{"formula": "monoclinic Ni8GeSi7", "sg": "Pm, #6", "xc": "GFN1-xTB (tight binding)", "remark": "doubtful: it relaxed to a cell whose proportions differ from the given one's by over 8%", "atomic volume [A^3/atom]": 13.9}
{"formula": "tetragonal Pt4BC", "sg": "I4/mmm, #139", "xc": "GGA-PBEsol", "atomic volume [A^3/atom]": 12.7}
{"formula": "tetragonal Ba2ZrTiO6", "sg": "P4mm, #99", "xc": "GGA-PBE", "atomic volume [A^3/atom]": 14.3}
{"formula": "trigonal Ti3Se5Te", "sg": "P3m1, #156", "xc": "PBE+D3(BJ)", "atomic volume [A^3/atom]": 21.2}
{"formula": "orthorhombic perovskite sodium tantalate", "sg": "Pnma, #62", "xc": "PET-OMAD-S+D3(BJ) (machine-learned potential)", "atomic volume [A^3/atom]": 11.5, "experiment": "volume = 12.54 Å³/atom (diffraction)"}
{"formula": "hexagonal Y2InGaO6", "sg": "P-6m2, #187", "xc": "GGA-PBEsol", "atomic volume [A^3/atom]": 13.2}
{"formula": "MgSeO4", "sg": "Cmcm", "xc": "CHGNet 0.3.0 (machine-learned potential)", "atomic volume [A^3/atom]": 12.7}
{"formula": "orthorhombic WCTe", "sg": "Cmc21, #36", "xc": "PBE+D3(BJ)", "atomic volume [A^3/atom]": 16.5}
{"formula": "tetragonal C5SiN8", "sg": "I-4, #82", "xc": "GGA-PBEsol", "atomic volume [A^3/atom]": 6.4}
{"formula": "tetragonal AgCuSn", "sg": "I4mm, #107", "xc": "GGA-PBEsol", "atomic volume [A^3/atom]": 17.2}
{"formula": "SnSiS4", "sg": "Fmm2", "xc": "GGA-PBE", "atomic volume [A^3/atom]": 29.8}
{"formula": "tetragonal zirconium dihydride", "case": "at 8 GPa", "xc": "GGA-PBEsol", "atomic volume [A^3/atom]": 8.5, "experiment": "ZrH2 (I4/mmm) at ambient pressure: volume = 9.13 Å³/atom (diffraction)"}
{"formula": "AlB2-type BaGa2", "sg": "P6/mmm, #191", "xc": "GGA-PBE", "atomic volume [A^3/atom]": 29.6}
{"formula": "tetragonal RuNi", "sg": "P4/mmm, #123", "case": "+3% uniaxial strain along [100]", "xc": "r²SCAN", "atomic volume [A^3/atom]": 12.2}
{"formula": "hexagonal GeC (germanium carbide)", "sg": "P63/mmc, #194", "xc": "rev-vdW-DF2", "atomic volume [A^3/atom]": 10.7}
{"formula": "hexagonal SiSn", "sg": "P63mc, #186", "xc": "GGA-PBEsol", "atomic volume [A^3/atom]": 26.9}
{"formula": "CoAg", "sg": "P63/mmc", "case": "spins ferromagnetic", "xc": "GGA-PBE", "atomic volume [A^3/atom]": 14.6}
{"formula": "AlPb2NbO6", "sg": "I4mm", "case": "Amm2 order with 100% unlike pairs", "xc": "r²SCAN", "atomic volume [A^3/atom]": 12.1}
{"formula": "tiemannite (mercury selenide)", "case": "+2.4% biaxial strain in the (001) plane", "xc": "LDA", "atomic volume [A^3/atom]": 28.4, "experiment": "unstrained HgSe (F-43m): volume = 28.07 Å³/atom (diffraction)"}
{"formula": "TiNi5", "sg": "F-43m", "xc": "EAM (force field)", "atomic volume [A^3/atom]": 12.2}
{"formula": "trigonal In2AlAsSb2", "sg": "P3m1, #156", "case": "+2% biaxial strain in the (0001) plane", "xc": "PET-OMat-S (machine-learned potential)", "atomic volume [A^3/atom]": 33.0}
{"formula": "CuPt-ordered InGaP2", "case": "-1.2% biaxial strain in the (10-10) plane", "xc": "GFN1-xTB (tight binding)", "atomic volume [A^3/atom]": 23.8}
{"formula": "rhombohedral TiVCN", "sg": "R3m, #160", "xc": "LDA", "atomic volume [A^3/atom]": 8.9}
{"formula": "rhombohedral Sc4InN5", "sg": "R-3m, #166", "xc": "LDA", "atomic volume [A^3/atom]": 11.2}